{"compound": "AgO₆SbSn₂", "space_group": "No. 146", "method": "PBE", "remark": "doubtful: the result may have an error that comes from the set-up or the analysis", "mean distance from the Sn site to its first shell of neighbours [Å]": 2.087}
{"compound": "SSeZr", "system": "2D form, strained +1% along both in-plane axes", "method": "PET-OMat-S (machine-learned potential)", "lowest optical phonon at the zone centre (negative if imaginary) [cm⁻¹]": 91.06}
{"compound": "ordered Hf₀.₂₅Zr₀.₇₅", "space_group": "No. 194", "system": "(0001) plane strained biaxially by +1.6%", "method": "PW91", "density of states within about 0.2 eV of the Fermi level [states/eV per atom]": 0.911}
{"compound": "ordered Zr₀.₅Ti₀.₅MoSi₄", "space_group": "No. 6", "method": "PET-OMAD-S (machine-learned potential)", "formation energy [eV per atom]": -0.49}
{"compound": "FeO₄Os", "space_group": "No. 12", "method": "PBE+U", "net magnetic moment [μB per atom]": 0.63}
{"compound": "ThIr2", "space_group": "Fd-3m", "method": "PBEsol", "Poisson's ratio (Hill average)": 0.330, "longitudinal speed of sound in a polycrystal [km/s]": 4.286, "transverse speed of sound in a polycrystal [km/s]": 2.159, "elastic Debye temperature [K]": 272.9, "observed": "Debye temperature = 230 K (calorimetric, T³ term of the low-temperature heat capacity)"}
{"compound": "CdF₄Sr", "space_group": "No. 166", "method": "PBEsol", "elastic constant C33 [GPa]": 128.9, "elastic constant C44 [GPa]": 38.30, "Poisson's ratio (Hill average)": 0.348, "longitudinal speed of sound in a polycrystal [km/s]": 4.928, "transverse speed of sound in a polycrystal [km/s]": 2.378, "elastic Debye temperature [K]": 326.8}
{"compound": "Cu₃NiPt₂", "space_group": "No. 8", "method": "SevenNet-0 (machine-learned potential)", "shear modulus (Hill average) [GPa]": 55.53, "Young's modulus (Hill average) [GPa]": 152.3, "Poisson's ratio (Hill average)": 0.371, "longitudinal speed of sound in a polycrystal [km/s]": 4.471, "transverse speed of sound in a polycrystal [km/s]": 2.022, "elastic Debye temperature [K]": 288.4}
{"compound": "ordered AgInSe₀.₅S₁.₅", "space_group": "No. 5", "method": "r2SCAN+D3(BJ)-ATM", "volume [Å³ per atom]": 25.1}
{"compound": "TaMo3S5Te3", "space_group": "Pm", "system": "-3.6% biaxial strain in the (001) plane, other dimensions held", "method": "optB88-vdW", "density of states within about 0.4 eV of the Fermi level [states/eV per atom]": 0.274}
{"compound": "ordered InP₀.₅As₀.₅", "space_group": "No. 156", "method": "PBE", "lattice constant a [Å]": 4.286, "lattice constant c [Å]": 7.045, "density [g/cm³]": 4.972, "mean distance to the nearest neighbour [Å]": 2.610, "shortest distance from In to another atom [Å]": 2.591}
{"compound": "HfSi₂Ti₂", "space_group": "No. 139", "method": "r2SCAN+rVV10", "density of states within about 0.2 eV of the Fermi level [states/eV per atom]": 0.614}
{"compound": "cubic O₂Zr", "method": "r2SCAN+rVV10", "hole mass (harmonic mean over directions) [m_e]": 0.704}
{"compound": "AsGaInN", "space_group": "No. 6", "system": "(001) plane strained biaxially by +0.5%", "method": "PBE", "lattice constant a [Å]": 6.628, "lattice constant b [Å]": 3.780, "lattice constant c [Å]": 12.79, "density [g/cm³]": 5.760, "mean distance to the nearest neighbour [Å]": 2.190, "shortest distance from In to its first shell of neighbours [Å]": 2.184}
{"compound": "AlF₃", "space_group": "No. 221", "method": "GW (G0W0 from PBEsol)", "calculated band gap [eV]": 12.28, "observed": "AlF3 (R-3c): band gap = 11.0 eV (approximate value)"}
{"compound": "ordered EuS₀.₅Te₀.₅", "space_group": "No. 166", "method": "PBEsol", "lattice constant a [Å]": 4.252, "lattice constant c [Å]": 21.14, "density [g/cm³]": 6.976, "mean distance to the nearest neighbour [Å]": 2.968}
{"compound": "GeS₂Zn", "space_group": "No. 99", "system": "at the lattice parameters of ZnSnS₂", "method": "LDA", "mean Fermi velocity [10⁵ m/s]": 4.590}
{"compound": "WMoO6", "space_group": "Cmmm", "method": "PW91", "calculated smallest direct gap [eV]": 0.255}
{"compound": "GeGa2Te4", "space_group": "I-4m2", "method": "PET-OMat-S (machine-learned potential)", "volume [Å³ per atom]": 28.5}
{"compound": "Cd₂Hg₄S₃Te₃", "space_group": "No. 156", "method": "PBEsol", "volume [Å³ per atom]": 29.6}
{"compound": "WMoS2Se2", "space_group": "P-6m2", "system": "+1% biaxial strain in the (0001) plane", "method": "PBE+D3(BJ)", "energy relative to the unstrained cell [meV/atom]": 2.773, "mean in-plane stress, positive in tension [GPa]": 2.509}
{"compound": "MoS₈TiZr₂", "space_group": "No. 10", "system": "[100] axis strained by +2%, remaining dimensions unchanged", "method": "rev-vdW-DF2", "mean distance to the nearest neighbour [Å]": 2.470, "shortest distance from Mo to its first shell of neighbours [Å]": 2.462, "longest distance from Mo to its first shell of neighbours [Å]": 2.472}
{"compound": "ordered Mg₀.₇₅Hg₀.₂₅F₂", "space_group": "No. 47", "method": "PBE", "remark": "doubtful", "hole mass (harmonic mean over directions) [m_e]": 1.651}
{"compound": "GeI₃Rb", "space_group": "No. 221", "method": "r2SCAN", "volume [Å³ per atom]": 41.7, "observed": "volume = 43.07 Å³/atom (diffraction)"}